How well do first-principles methods describe MnHCO3 (P21/c)?

Volume. Measurements give 10.39 Å³/atom (120 K, diffraction). Calculations give 10.15 Å³/atom with r2SCAN+U+rVV10.